With DFT (LDA), we obtain for a (010) slab of In2Ga2P3Bi (Cm, #8) (d_slab = 4.1 Å) an electron affinity of 3.84 eV.
With PBE+D3(BJ), we obtain for an ultrathin sheet of Sb4S3Te3 (Cm, #8) (1 monolayer) an electron affinity of 4.49 eV.
With DFT-PBEsol, we obtain for the (100) surface of Al3B2P5 (Imm2) (5.4 Å film) an electron affinity of 5.24 eV.
Calculations on an ultrathin sheet of monoclinic indium(II) selenide (layer count 2) with r2SCAN+rVV10 yield an electron affinity of 3.83 eV. Experiment gives InSe (layered, R3m) an electron affinity of 4.45 eV (few layers).
With DFT-HSE06, we obtain for a (11-20) slab of InAlPAs (R3m, #160) (d_slab = 10.3 Å) an electron affinity of 4.05 eV.
With SCAN, we obtain for a (110) slab of aluminium arsenide (d_slab = 6.1 Å) an electron affinity of 5.07 eV. In experiments on AlAs (zincblende, F-43m), the electron affinity is 3.5 eV (298 K).
Calculations on an ultrathin sheet of In2GaSe3 with PBE0@PBE (remark: doubtful) yield an electron affinity of 3.91 eV.
Calculations on a (100) slab of Ge3Si (C2/m, #12) (H-terminated 19.5 Å slab) with DFT-PBEsol yield an electron affinity of 3.85 eV.
With DFT-PBE, we obtain for a (100) slab of PbSiGe2 (Pmn2_1, #31) (d_slab = 8.4 Å) an electron affinity of 4.42 eV.
With DFT (LDA), we obtain for the (001) surface of diamond-cubic Ge (Fd-3m) (10.0 Å film, hydrogen-capped) an electron affinity of 3.16 eV.
With DFT-r2SCAN, we obtain for an ultrathin sheet of tungstenite (tungsten(IV) sulfide) (P6_3/mmc, #194) (layer count 2) an electron affinity of 3.95 eV. In experiments on WS2 (R3m), the electron affinity is 3.62 eV (film, 1 layer, inverse photoemission with UPS).
Calculations on a (010) slab of Cd3Zn2S5 (Cm, #8) (d_slab = 6.0 Å) with DFT-PBEsol yield an electron affinity of 4.07 eV.
Calculations on an ultrathin sheet of Sc3SbAs2Se3Te6 with PW91 (remark: doubtful) yield an electron affinity of 5.10 eV.
Calculations on a (11-20) slab of InGaN2 (P3m1, #156) (d_slab = 8.4 Å) with PBE+D3(BJ) yield an electron affinity of 4.42 eV.
With DFT-PBE, we obtain for the (100) surface of orthorhombic MgSiN2 (Pna21) (10.6 Å film) an electron affinity of 2.64 eV.
With HSE06@PBE, we obtain for a (11-20) slab of Al2AsSb (P3m1, #156) (d_slab = 8.4 Å) an electron affinity of 3.58 eV.